Computed values

We ran DFT (PBE) on ordered Ge0.75Si0.25 in P3m1 ((0001) biaxial strain, ε = -3%) (remark: doubtful: the gap is so narrow that the bands may be crossed or inverted) and found that its computed band gap is 0.1 eV.
We ran PBE+U on GdAgTi2O6 in Pmc21 and found that its a-axis lattice constant is 7.797 Å, its lattice parameter b is 5.418 Å and its c is 5.562 Å.
When α-vanadium pentoxide in Pmmn (at p = 0.5 GPa) is calculated with HSE03, the computed band gap is 3.0 eV. Measurements on V2O5 (orthorhombic Pmmn) at ambient pressure find an optical gap of 2.08 eV (powder, 300 K, UV-vis diffuse reflectance).
We ran vdW-DF on RuZrSr2O6 in I4/m and found that its near-Fermi-level density of states (DOS, window half-width ≈ 0.2 eV) is 0.312 states/eV per atom, its spin polarisation in the vicinity of the Fermi level is -99.37 % and its max. atomic spin moment ms is 1.353 μB.
We ran PBE+D3(BJ) on VInP2Br2 in P-6m2 (at the lattice parameters of InVP2I2) and found that its mean nearest-neighbor separation is 2.615 Å and its average nearest-neighbor distance at the 3-coordinate Br site is 2.941 Å.
We ran PET-OMAD-S (machine-learned potential) on Al2Zn3Ge3N8 in Cmm2 and found that its isotropic shear modulus μ (Hill approximation) is 82.30 GPa and its polycrystalline Young's modulus (Hill) is 212.5 GPa.
When InAl2P2As in P3m1 (+2.25% shear strain between [1-100] and [11-20]) is calculated with LAK, the hole effective mass mh* harmonically averaged over directions is 0.301 mₑ, the energy relative to the unstrained structure is 1.789 meV per atom and the shearing stress is 1.074 GPa.
When Al2PtCo in Fm-3m is calculated with optB88-vdW, the c12 is 146.7 GPa, the c44 is 96.77 GPa, the max. atomic spin moment ms is 0.948 μB, the Poisson's ratio (Voigt–Reuss–Hill average) is 0.324, the polycrystalline longitudinal sound velocity is 5.293 km s⁻¹ and the polycrystalline transverse sound velocity is 2.703 km s⁻¹.
When HfO2 (hafnium oxide) in Pnma is calculated with DFT (PBE) (remark: doubtful), the hole effective mass mh* harmonically averaged over directions is 3.932 mₑ.
When Sc2YN3 in P-3m1 is calculated with DFT (r2SCAN) (remark: without LO-TO splitting), the highest phonon wavenumber at q = 0 (without LO–TO splitting) is 635 cm^-1.
When ordered Sn0.5Ge2.5N4 in R-3m is calculated with DFT (PBEsol), the electron effective mass m* is 0.18 mₑ.
We ran DFT (PBE) on ordered GaAs0.8Sb0.2 in R3m ((10-10) biaxial strain, ε = -1%) and found that its volume per atom is 25 A^3/atom.